Mn₄Ge (I4/m, #87), double counting: fixed, kelvin: 600; r2SCAN+DMFT at 600 K with a fixed double counting, paramagnetic; paramagnet's gap by DMFT 0.0 eV; largest instantaneous local moment along one axis by DMFT 3.25 μB
FeCoIr2 (P4mm), double counting: fixed, kelvin: 600; r2SCAN+DMFT at 600 K with a fixed double counting, paramagnetic; paramagnet's gap by DMFT 0.0 eV
MnRu₂ (Cmcm, #63), double counting: fixed, bands: pbesol, kelvin: 600; PBEsol+DMFT at 600 K with a fixed double counting, paramagnetic; paramagnet's gap by DMFT 0.0 eV; mass enhancement by DMFT 1.43; electronic heat capacity coefficient γ by DMFT, per formula unit 9.4 mJ/(mol K²); paramagnet's largest lasting local moment along one axis by DMFT 0.63 μB; largest instantaneous local moment along one axis by DMFT 2.22 μB
NbC₆ (R3̄m, #166), u: 4.0, j: 0.0, double counting: fixed, bands: pbesol, kelvin: 600; PBEsol+DMFT at 600 K with U = 4 eV, J = 0 eV and a fixed double counting, paramagnetic; paramagnet's gap by DMFT 0.0 eV; mass enhancement by DMFT 1.40; electronic heat capacity coefficient γ by DMFT, per formula unit 11.7 mJ/(mol K²); paramagnet's largest lasting local moment along one axis by DMFT 0.40 μB; largest instantaneous local moment along one axis by DMFT 1.55 μB
Ru3Ge7 (Im-3m); r2SCAN+DMFT at 600 K with a fixed double counting, paramagnetic; paramagnet's gap by DMFT 0.0 eV; mass enhancement by DMFT 1.04; electronic heat capacity coefficient γ by DMFT, per formula unit 9.2 mJ/(mol K²); largest instantaneous local moment along one axis by DMFT 1.44 μB; paramagnet's largest lasting local moment along one axis by DMFT 0.04 μB
TiTa₇Fe₄Ir₆Sn₈ (P4̄m2, #115), double counting: fixed, bands: r2scan, kelvin: 600; r2SCAN+DMFT at 600 K with a fixed double counting, paramagnetic; paramagnet's gap by DMFT 0.0 eV; paramagnet's largest lasting local moment along one axis by DMFT 0.60 μB; largest instantaneous local moment along one axis by DMFT 1.75 μB
φ-Mn₃Al₁₀, double counting: fixed, bands: r2scan, kelvin: 600; r2SCAN+DMFT at 600 K with a fixed double counting, paramagnetic; paramagnet's gap by DMFT 0.0 eV; lasting local moment by DMFT 0.87 μB; largest instantaneous local moment along one axis by DMFT 2.06 μB
YCo₄Al (Cmmm, #65), double counting: fixed, bands: r2scan, kelvin: 600; r2SCAN+DMFT at 600 K with a fixed double counting, paramagnetic; paramagnet's gap by DMFT 0.0 eV; paramagnet's largest lasting local moment along one axis by DMFT 0.54 μB; largest instantaneous local moment along one axis by DMFT 1.49 μB
La₁₂Fe₆Sb (Im3̄, #204), double counting: fixed, bands: pbesol, kelvin: 600; PBEsol+DMFT at 600 K with a fixed double counting, paramagnetic; paramagnet's gap by DMFT 0.0 eV; mass enhancement by DMFT 2.24; electronic heat capacity coefficient γ by DMFT, per formula unit 236.2 mJ/(mol K²); paramagnet's largest lasting local moment along one axis by DMFT 1.19 μB; largest instantaneous local moment along one axis by DMFT 2.10 μB
Sm₅Co₇BH₉ (P4/nmm, #129), double counting: fixed, bands: r2scan, kelvin: 600; r2SCAN+DMFT at 600 K with a fixed double counting, paramagnetic (remark: 4f levels left out; 4f moments left out); paramagnet's gap by DMFT 0.0 eV; paramagnet's largest lasting local moment along one axis by DMFT 0.89 μB; largest instantaneous local moment along one axis by DMFT 1.61 μB
BaSr₂Fe₄Ru₂Ge₆ (I4/mmm, #139), u: 6.1, double counting: fixed, bands: r2scan, kelvin: 600; r2SCAN+DMFT at 600 K with U = 6.1 eV and a fixed double counting, paramagnetic; paramagnet's gap by DMFT 0.0 eV; paramagnet's largest lasting local moment along one axis by DMFT 1.19 μB; largest instantaneous local moment along one axis by DMFT 2.09 μB
Ba2NiCoN2 (C2/m), double counting: fixed, bands: pbesol, kelvin: 600; PBEsol+DMFT at 600 K with a fixed double counting, paramagnetic; paramagnet's gap by DMFT 0.0 eV; mass enhancement by DMFT 3.60; electronic heat capacity coefficient γ by DMFT, per formula unit 72.2 mJ/(mol K²); paramagnet's largest lasting local moment along one axis by DMFT 1.36 μB; largest instantaneous local moment along one axis by DMFT 1.80 μB
Ru2CrGa (Fm-3m), double counting: fixed, kelvin: 600; PBEsol+DMFT at 600 K with a fixed double counting, paramagnetic; paramagnet's gap by DMFT 0.0 eV; mass enhancement by DMFT 2.40; electronic heat capacity coefficient γ by DMFT, per formula unit 19.7 mJ/(mol K²); lasting local moment by DMFT 1.50 μB; instantaneous local moment by DMFT 2.38 μB
MnFeN2 (I-42d), double counting: following, bands: r2scan, kelvin: 600; r2SCAN+DMFT at 600 K, paramagnetic; paramagnet's gap by DMFT 0.0 eV
Pd₉Pb (Cmmm, #65), u: 4.5, double counting: fixed, bands: pbesol, kelvin: 600; PBEsol+DMFT at 600 K with U = 4.5 eV and a fixed double counting, paramagnetic; paramagnet's gap by DMFT 0.0 eV; mass enhancement by DMFT 1.20; electronic heat capacity coefficient γ by DMFT, per formula unit 33.9 mJ/(mol K²); paramagnet's largest lasting local moment along one axis by DMFT 0.10 μB; largest instantaneous local moment along one axis by DMFT 0.73 μB
Na₇CaTi₈Te₁₆ (P3̄m1, #164), double counting: fixed, bands: r2scan, kelvin: 600; r2SCAN+DMFT at 600 K with a fixed double counting, paramagnetic; paramagnet's gap by DMFT 0.0 eV; paramagnet's largest lasting local moment along one axis by DMFT 0.90 μB; largest instantaneous local moment along one axis by DMFT 1.68 μB
YSc₃Fe₆Si₂ (P3m1, #156), u: 6.2, j: 0.6, double counting: fixed, bands: pbesol, kelvin: 600; PBEsol+DMFT at 600 K with U = 6.2 eV, J = 0.6 eV and a fixed double counting, paramagnetic; paramagnet's gap by DMFT 0.0 eV; mass enhancement by DMFT 2.07; electronic heat capacity coefficient γ by DMFT, per formula unit 188.5 mJ/(mol K²); paramagnet's largest lasting local moment along one axis by DMFT 0.88 μB; largest instantaneous local moment along one axis by DMFT 1.89 μB
Nb₄Fe₄CoSb₄ (P4̄3m, #215), double counting: fixed, bands: r2scan, kelvin: 600; r2SCAN+DMFT at 600 K with a fixed double counting, paramagnetic; paramagnet's gap by DMFT 0.0 eV; paramagnet's largest lasting local moment along one axis by DMFT 0.83 μB; largest instantaneous local moment along one axis by DMFT 1.69 μB
V₂NiCuSi₂ (Pmn2₁, #31), double counting: fixed, bands: pbesol, kelvin: 600; PBEsol+DMFT at 600 K with a fixed double counting, paramagnetic; paramagnet's gap by DMFT 0.0 eV; mass enhancement by DMFT 1.33; electronic heat capacity coefficient γ by DMFT, per formula unit 12.4 mJ/(mol K²); paramagnet's largest lasting local moment along one axis by DMFT 0.33 μB; largest instantaneous local moment along one axis by DMFT 1.92 μB
Ti₁₅MnC₁₃ (R3m, #160), double counting: fixed, bands: r2scan, kelvin: 600; r2SCAN+DMFT at 600 K with a fixed double counting, paramagnetic; paramagnet's gap by DMFT 0.0 eV; paramagnet's largest lasting local moment along one axis by DMFT 1.68 μB; largest instantaneous local moment along one axis by DMFT 2.49 μB
Ti₃SiC (Cmcm, #63); PBEsol+DMFT at 600 K with a fixed double counting, paramagnetic; paramagnet's gap by DMFT 0.0 eV; mass enhancement by DMFT 1.16; electronic heat capacity coefficient γ by DMFT, per formula unit 9.1 mJ/(mol K²); largest instantaneous local moment along one axis by DMFT 1.60 μB; paramagnet's largest lasting local moment along one axis by DMFT 0.11 μB
ZrCoPdIn (F4̄3m, #216), double counting: fixed, bands: r2scan, kelvin: 600; r2SCAN+DMFT at 600 K with a fixed double counting, paramagnetic; paramagnet's gap by DMFT 0.0 eV; paramagnet's largest lasting local moment along one axis by DMFT 0.90 μB; largest instantaneous local moment along one axis by DMFT 1.55 μB
CoSn (R3̄m, #166), double counting: fixed, bands: pbesol, kelvin: 600; PBEsol+DMFT at 600 K with a fixed double counting, paramagnetic; paramagnet's gap by DMFT 0.0 eV; mass enhancement by DMFT 1.82; electronic heat capacity coefficient γ by DMFT, per formula unit 14.8 mJ/(mol K²); paramagnet's largest lasting local moment along one axis by DMFT 0.53 μB; largest instantaneous local moment along one axis by DMFT 1.50 μB; vs measured: CoSn (P6/mmm): band gap 0 eV (metallic, no gap)
FeAl₁₂ (Im3̄, #204); PBEsol+DMFT at 600 K with a fixed double counting, paramagnetic; paramagnet's gap by DMFT 0.0 eV; mass enhancement by DMFT 1.11; electronic heat capacity coefficient γ by DMFT, per formula unit 11.2 mJ/(mol K²); instantaneous local moment by DMFT 1.75 μB; lasting local moment by DMFT 0.18 μB